First-principles data

compound	symmetry	theory	remark	calculated bandgap [eV]	measured
orthorhombic Ge₂ON₂	#36	G0W0 with spin-orbit coupling	-	5.04	-
tetragonal LiBS₂	#122	GW (G0W0@r2SCAN)	-	4.03	-
orthorhombic NaYSiO₄	#62	DFT-HSE06	-	6.07	-
chalcopyrite MgSiP₂	#122	GW (G0W0@r2SCAN)	-	2.32	band gap = 2.34 eV (chalcopyrite, UV-vis-NIR transmittance)
monoclinic CaV₂O₆	#12	DFT-HSE06	-	4.51	-
triclinic Li₅NdB₁₆O₂₈	#1	DFT-r2SCAN	4f levels left out	5.47	-
tetragonal CsZnIn₂Sb₃	#131	r2SCAN+rVV10	-	0.12	-
monoclinic SnWO₄	#13	DFT-HSE06	-	3.34	SnWO4 (β (cubic), P213): band gap = 2.7 eV (direct, approximate)
LaBiNb2O8	P2	G0W0 with spin-orbit coupling	-	3.85	-
HAsO2	P21	DFT-HSE06	-	5.01	-
cubic BeZrF₆	#225	DFT-r2SCAN	-	7.19	-
monoclinic Bi₂ZrS₅	#12	r2SCAN+rVV10	-	1.12	-
monoclinic ordered In₀.₂₅Ga₀.₇₅Se	#6	DFT-HSE06	-	1.60	-
orthorhombic Ba₄SnTe₅	#44	DFT-r2SCAN	-	1.29	-
rhombohedral SbAsSe₃	#160	DFT-HSE06	-	0.76	-
trigonal Li₂HfAs₂	#164	HSE06 with spin-orbit coupling	-	0.00	-